[r2SCAN] tetragonal Fe2HfSi2 (I4/mmm), spin-unpolarized: E_f = -0.44 eV/atom
[r2SCAN] orthorhombic Hf2Sc2GeSi2Se (Cmcm): E_f = -1.09 eV/atom
[r2SCAN] triclinic MoCa2SrO6 (P-1), neutral O vacancy: change in net magnetic moment per vacancy = 1.99 μ_B
[r²SCAN+rVV10] rhombohedral MgCs4Cl6 (R-3c): incompressibility = 18 GPa
[r2SCAN] Y4HfN5 (R-3m): G-modulus = 137 GPa, tensile modulus = 330 GPa
[r2SCAN] cubic SnCa3Te4 (Pm-3m): E_f = -1.50 eV/atom
[HSEsol] beta-Zn3P2O8: atomic volume = 11.1 Å³/atom [observed: Zn3P2O8 (C2/c): volume = 12.80 Å³/atom (diffraction)]
[r2SCAN] tetragonal In4Sc6Y2Sr2O3 (I4/mmm), (001) facet: work function = 2.16 eV
[r2SCAN] rhombohedral Nb6Zr20CaN27 (R-3m): G-modulus = 150 GPa, tensile modulus = 378 GPa
[r²SCAN+rVV10] cubic Al3Ag5Se6I2 (I-43m): atomic volume = 26.1 Å³/atom
[r2SCAN] orthorhombic ordered In0.5Ga0.5N (C222): incompressibility = 165 GPa
[r2SCAN] orthorhombic BiNi (Cmcm): atomic volume = 18.7 Å³/atom
[HSE06] monoclinic Bi3KO3SIF (P21/m): theoretical band gap = 1.53 eV
[the study of doping limits (r²SCAN+rVV10, against HSE06's band edges)] trigonal ordered GaTe0.25Se0.75 (P3m1): p-type pinning level E_pin − E_VBM = -0.76 eV
[r2SCAN] orthorhombic V11Hf9Si10 (Pmm2): incompressibility = 173 GPa
[HSE06] triclinic Hf5Mg3O13 (P-1): theoretical min. direct gap = 6.20 eV
[r2SCAN] rhombohedral Sn5Te6 (R-3m): G-modulus = 10 GPa, tensile modulus = 28 GPa
[a learned potential, harmonic, on a structure that the potential relaxed and DFT didn't] tetragonal InSrBaO3Cl (P4/nmm): MLIP-predicted lowest ω_opt(Γ) (< 0 if imaginary) = 47 cm-1, MLIP highest zone-center phonon frequency without the non-analytical correction = 608 cm-1, lowest phonon frequency at cell-doubling wavevectors from a machine-learning potential (negative if imaginary) = 24 cm-1, imaginary soft-mode frequency from an ML potential (most negative value, 0 if none) = 0 cm-1, maximum phonon frequency (machine-learning potential) = 702 cm-1, ⟨ω_ph⟩ (ML potential) = 235 cm-1
[r2SCAN] orthorhombic SnAl2InAu2 (Cmc21): total magnetic moment per atom = 0.00 μB/atom
[r2SCAN] monoclinic GaPtIr3Ge3 (Pm): atomic volume = 15.9 Å³/atom
[r²SCAN+rVV10] monoclinic In2Sr9As6Te3 (C2/m): atomic volume = 32.3 Å³/atom
[r2SCAN] hexagonal W7Si14N28F (P-6): total magnetic moment per atom = 0.00 μB/atom
[r2SCAN] orthorhombic Pd3SrO6 (Cmmm): atomic volume = 12.1 Å³/atom
[r2SCAN] Sr4Mg20Ge15 (P4/m): E_f = -0.40 eV/atom
[r²SCAN+rVV10] monoclinic GeSbO7As (P21): incompressibility = 62 GPa
[r²SCAN+rVV10] tetragonal BiAl2As (I-42d): hydrogenic donor binding energy = 7.4 meV, effective Bohr radius of a hydrogenic donor = 75.4 Å, static relative permittivity ε_r screening a point charge = 13.0
[r2SCAN] trigonal Hg3Ni (P-3m1): atomic volume = 21.6 Å³/atom
[HSE06] trigonal WB2S4 (P3m1): theoretical band gap = 2.13 eV
[r2SCAN] D022 HfGa3 (I4/mmm), (101) surface: work function = 4.47 eV
[HSE06] Li7MgSi8O7N9 (P1): theoretical band gap = 5.63 eV
[r2SCAN] monoclinic Al3H4F5 (C2/c), (100) facet: surface energy per unit area = 0.72 J/m^2
[r2SCAN] ZnSc2Se4 (P63mc): total magnetic moment per atom = 0.00 μB/atom